vdW-DF-cx gives the ZnSiN2 (11-20) surface [R3m] (7.6 Å thick layer) a calculated band gap of 1.25 eV.
DFT-PBEsol predicts that the SrGa2Al2 (010) surface [Imm2] (8.9 Å thick layer) has a mean distance to the nearest neighbour of 2.750 Å, a distance between the film's outermost nuclei of 6.880 Å and a shortest distance between two atoms of 2.557 Å.
optB86b-vdW predicts that silicon on the antimony site (site 5 of 5) in BiSb5Se3Te6 [P1] (substituted fraction x = 1/10) has a calculated gap between filled and empty levels of 0.000 eV.
DFT-PBE predicts that Al3AsP2 [Cmc2_1] has a hole mass (harmonic mean over directions) of 0.385 m_e, a shear modulus (Hill average) of 42.92 GPa, a Young's modulus (Hill average) of 108.7 GPa, a highest zone-centre vibration of the computed cell of 424.2 cm⁻¹ and an energy of mixing from AlP and AlAs in the P63mc structure of 2.737 meV/atom.
SCAN gives ordered Si0.5Sn0.5 [R3m] (remark: doubtful) a density of states within about 0.4 eV of the Fermi level of 0.107 states/eV per atom.
DFT-PBEsol gives MoP [P63/mmc] a lattice constant a of 3.202 Å and a lattice constant c of 12.73 Å.
DFT-PBE gives the InGa2As3 (010) surface [Imm2] (18.7 Å thick layer) a surface energy of 0.54 J/m².
DFT (LDA) gives a (001) thin film of AlN (≈10 Å thick, Al → Sc substitution at the outermost Al sites) an electron affinity of 2.60 eV.
DFT (LDA) gives the K4ZnP2 (11-20) surface [R-3m] (14.1 Å thick layer) an electron affinity of 2.62 eV.
DFT-PBE gives alpha-Ga2O3 [R-3c] a mean electronic relative permittivity of 4.487, a long-wavelength refractive index (mean over directions) of 2.118 and a birefringence (extraordinary less ordinary index) of -0.027. In experiments on Ga2O3 (R-3c), the electronic permittivity is 3.69 (α, corundum). In experiments on Ga2O3 (R-3c), the refractive index is 2.01 (film, 269 nm, at 633 nm, spectroscopic ellipsometry).
HSE03 predicts that the ordered InP0.5As0.5 (11-20) surface [P3m1] (8.6 Å thick layer) has an electron affinity of 3.83 eV.
DFT-PBEsol predicts that a (110) film of MgCd (about 8 Å thick, with Sc for the outermost Cd) has a density of states within about 0.2 eV of the Fermi level of 0.751 states/eV per atom.
DFT-PBE gives RhPtPb4 [Cmme] a calculated band gap of 0.00 eV.
Tersoff (force field) predicts that diamond cubic Si has a volume of 20.0 Å³ per atom. In experiments on it, the volume is 20.02 Å³/atom (diffraction).
WC predicts that an atomically thin sheet of HfS2 has a calculated band gap of 1.09 eV.
PBE+D3(BJ) gives an atomically thin sheet of CoNiO4 [P2/m] (3 monolayers) a mean distance to the nearest neighbour of 1.871 Å, a height between the outermost atoms of 10.68 Å and a mean spacing of the layers of 4.400 Å.